Calculated properties

DyO₆RuSr₂ [P2₁/c, monoclinic] | r²SCAN | net magnetic moment excluding 4f moments 0.00 μB per formula unit
CrZn₅ [Cmmm, orthorhombic] | r²SCAN | largest on-site spin moment (sphere-integrated) 3.37 Bohr magnetons
Ba2CdPuO6 [P21/c] | r²SCAN shifted to the HSE06 gap | n(0) 2.10 | electronic dielectric constant 4.42 | refractive index at a wavelength of 589 nm 2.17 | double refraction at long wavelengths 0.025 | birefringence value (Δn) at λ = 589 nm 0.034 | threshold energy for direct absorption of 1 per micrometer 2.83 eV
PRhSe [Pbca, orthorhombic] | r²SCAN | heat of formation -0.75 eV/atom
FeMgO₁₀Ti₄ [Amm2, orthorhombic] | r²SCAN+U | first-order pressure coefficient of the electronic gap -5.1 meV/GPa | theoretical ∂E_g/∂(ln V) 0.91 eV | theoretical volume deformation potential of the minimum direct band gap 0.78 eV | relative change in magnetic moment per unit volumetric strain, (dM/M)/(dV/V) 0.00 | bulk modulus B 179 GPa
BiFLa₂N [I-4m2, tetragonal] | r²SCAN | heat of formation -2.20 eV/atom
Cu2AlBr6 [Ibam] | r²SCAN+rVV10 | Al–Br nearest-neighbor distance 2.32 Å | Cu–Br nearest-neighbor distance 2.34 Å
MnO₈TaV₂ [Cmmm, orthorhombic] | r²SCAN+U | Ta quadrupolar coupling constant C_Q (absolute value) 1361 MHz | max. NQR freq. (Ta) 277 MHz | vanadium electric field gradient (V_zz) 5.02 ×10²¹ V/m² | asymmetry parameter of the electric field gradient at V 0.78 | V quadrupolar coupling constant C_Q (absolute value) 6.32 MHz | max. NQR freq. (V) 1.26 MHz
Co₄Fe₂GaSi [R-3m, rhombohedral] | r²SCAN | mean Bader charge on iron atoms 0.41 e | mean Bader charge on cobalt atoms -0.29 e | mean Bader charge on gallium atoms 0.21 e | mean Bader charge on silicon atoms 0.13 e
AuHgRbS₂ [P2/c, monoclinic] | HSE06 | theoretical minimum direct band gap 2.94 eV | theoretical fundamental gap including spin–orbit effects 2.42 eV | theoretical minimum vertical band gap in the presence of SOC 2.88 eV
Ba₃CaO₉Sb₂ [P-3m1, trigonal] | r²SCAN shifted to the HSE06 gap | index of refraction at 589 nm for light polarized perpendicular to the c-axis 2.00 | refractive index n_c at 589 nm 2.01
C₂NbTi [R-3m, rhombohedral] | r²SCAN | N_3d(E_F) of Ti in states/(eV·Ti atom) 0.38 | N_4d(E_F) of Nb in states/(eV·Nb atom) 0.47 | N_2p(E_F) of C in states/(eV·C atom) 0.16
LaInSn2 [P4/mmm] | r²SCAN | 450 nm reflectance 64 % | 550 nm reflectance 68 % | 633 nm reflectance 72 % | 650 nm reflectance 74 %
Ag₂Au₈Cr [P-1, triclinic] | r²SCAN | heat of formation -0.06 eV/atom
LaCu3Ge [Cmcm] | r²SCAN | Ge quadrupolar coupling constant C_Q (absolute value) 26.0 MHz | max. NQR freq. (Ge) 4.09 MHz
Co₂Hf₂Pt [P4/mbm, tetragonal] | r²SCAN | bulk resistivity times mean free path along the axis where the product is largest 14.2 ×10⁻¹⁶ Ω m² | current spin polarization 18 %
C₁₃H₉IN₂O₆ [P-1, triclinic] | r²SCAN+rVV10 | V/N 10.5 A^3/atom
MnRh₂W [P4/mmm, tetragonal] | r²SCAN | saturation magnetisation μ_0M_s 0.54 T | spin polarization P at the Fermi energy -37 %
FeNiGe [P21/m] | r²SCAN | DOS at E_F 0.41 per eV per atom
Ge₄U₅ [P6₃/mcm, hexagonal] | r²SCAN | heat of formation -0.38 eV/atom
ScPtSi [Pnma] | r²SCAN | electron occupation of the 3d subshell per scandium atom 1.8 | barycentre of the filled part of the Sc 3d band referenced to the Fermi energy -2.51 eV | electron occupation of the 5d subshell per platinum atom 8.9 | barycentre of the filled part of the Pt 5d band referenced to the Fermi energy -4.38 eV | electron occupation of the 3p subshell per silicon atom 3.2 | barycentre of the filled part of the Si 3p band referenced to the Fermi energy -3.79 eV
IK₂LuO₆ [Fm-3m, cubic] | r²SCAN | electron occupation of the 3p subshell per potassium atom 6.0 | occupied K 3p band center relative to the valence band maximum -11.23 eV | electron occupation of the 5d subshell per lutetium atom 1.3 | occupied Lu 5d band center relative to the valence band maximum -3.22 eV | electron occupation of the 4f subshell per lutetium atom 14 | occupied Lu 4f band center relative to the valence band maximum -2.14 eV
Nb2MoB6 [P6/mmm] | r²SCAN | theoretical band gap E_g 0.00 eV
AlCe₃ [Pm-3m, cubic] | r²SCAN | V/N 26.7 A^3/atom [lab value: AlCe3 (P63/mmc): volume = 29.27 Å³/atom (diffraction)]
NaPdPb [Fmmm] | r²SCAN | heat of formation -0.34 eV/atom
ClCs₂O₂ [C2/m, monoclinic] | r²SCAN+rVV10 | effective mass of electrons 6.10 m_0
Cl₄CsTl₃ [Cmmm, orthorhombic] | r²SCAN+rVV10 | V/N 34.4 A^3/atom
Ag₂FeLa₆ [P2₁/c, monoclinic] | r²SCAN | La–Fe nearest-neighbor distance 2.62 Å | La–Ag nearest-neighbor distance 3.15 Å
F₅RhSr [P2₁/c, monoclinic] | HSE06 | theoretical band gap E_g 3.81 eV
Al₄AuCo₃ [P4/mmm, tetragonal] | r²SCAN | average Bader volume of Co 17.8 Å3 | average Bader volume of Au 25.2 Å3 | average Bader volume of Al 5.7 Å3
HfRh₂Ti [Cmcm, orthorhombic] | r²SCAN | reflection dip wavelength λ_dip 420 nm | dip reflectance 42 %
CaK₂Se₄U [P2/m, monoclinic] | HSE06 | theoretical band gap E_g 2.24 eV